DFT results

LiNa₂ClBr₂ (No. 156), -1% biaxial strain in the (0001) plane by PET-OMat-S (machine-learned potential) -> volume 23.5 Å³/atom
La2Sc2SnSi (I4mm), +0.5% biaxial strain in the (001) plane by MACE-MPA-0 (machine-learned potential) -> volume 27.4 Å³/atom
Al₅CuTa₂ (No. 123) by PET-MAD-S 1.6 (machine-learned potential) -> volume 15.3 Å³/atom
Pb₂Se₂VO₈Cl (No. 4), at 6 GPa by PET-OMat-S (machine-learned potential) -> volume 14.8 Å³/atom; vs experiment: Pb2Se2VO8Cl (P21) at ambient pressure: volume 15.75 Å³/atom (293 K, diffraction)
Ga₂In₂SSe₃ (No. 156) by LDA -> volume 25.2 Å³/atom
Ge₇Si (No. 25) by LDA -> volume 21.5 Å³/atom
4H-ZnS (P63mc) by LDA -> volume 18.7 Å³/atom; vs experiment: volume 19.81 Å³/atom (4-layer polytype, diffraction)
WSeO₆ (No. 123) by PBE -> volume 14.3 Å³/atom
Zr₂SrBaO₆ (No. 63), +1.6% biaxial strain in the (001) plane by PBE -> volume 15.0 Å³/atom
VGaAg₂Te₄ (No. 82), +2% uniaxial strain along [001] by LDA -> volume 28.7 Å³/atom
Al₂CuPt (No. 10), -3% biaxial strain in the (001) plane by MACE-MPA-0 (machine-learned potential) -> volume 13.9 Å³/atom
HfSi5C3Ge3 (P3m1) by PET-OMat-S (machine-learned potential) -> volume 15.1 Å³/atom
AlGa₃As₄ (No. 8) by PBEsol -> volume 22.7 Å³/atom
Sn₂CdMgO₆ (No. 146), at 8 GPa by PBE -> volume 11.9 Å³/atom
Ga₄Se₃S (No. 160), -1.6% biaxial strain in the (0001) plane by PET-OMat-S+D3(BJ) (machine-learned potential) -> volume 23.1 Å³/atom
Ni₂PdPt₃Fe₂ (No. 25) by PBEsol -> volume 13.1 Å³/atom
TiHf₂N₂O (No. 139) by SevenNet-0 (machine-learned potential) -> volume 11.2 Å³/atom
CdHgTe2 (P-4m2) by RPBE -> volume 38.3 Å³/atom
Ga₂TeS (No. 123) by PBEsol -> volume 21.2 Å³/atom
beta-cobalt by PBE -> volume 10.8 Å³/atom; vs experiment: volume 11.13 Å³/atom (diffraction)
Sn₈AuPd (No. 21), +1.5% biaxial strain in the (001) plane by MACE-MPA-0 (machine-learned potential) -> volume 25.8 Å³/atom
anatase titanium dioxide by PET-OMAD-S (machine-learned potential) -> volume 11.3 Å³/atom; vs experiment: volume 11.36 Å³/atom (diffraction)
In3GaP4 (Pmmm) by RPBE -> volume 22.4 Å³/atom
magnetite (iron(II,III) oxide) (No. 227) by PBE (remark: not the ground state) -> volume 11.0 Å³/atom; vs experiment: volume 10.58 Å³/atom (diffraction)
TiNbCu2 (P4mm) by PBEsol -> volume 14.3 Å³/atom
L11 PtCo by vdW-DF-C09 -> volume 13.2 Å³/atom; vs experiment: PtCo (P4/mmm): volume 13.34 Å³/atom (diffraction)
Ga₅Li₂ (No. 127) by AM05 -> volume 16.4 Å³/atom
Al₄Ga₄N₇Sb (No. 6) by PBEsol -> volume 12.9 Å³/atom
NbTa₂TiC₄ (No. 10), -0.8% uniaxial strain along [010] by PBE -> volume 11.0 Å³/atom
magnesium orthostannate (Mg₂SnO₄) (No. 55) by MACE-MPA-0 (machine-learned potential) -> volume 11.5 Å³/atom
tellurium (Te) (No. 123) by PBE -> volume 33.3 Å³/atom; vs experiment: Te (P3221): volume 33.77 Å³/atom (diffraction)
Al4ZrC4 (P-3m1), -3% uniaxial strain along [1-100] by PBE -> volume 11.7 Å³/atom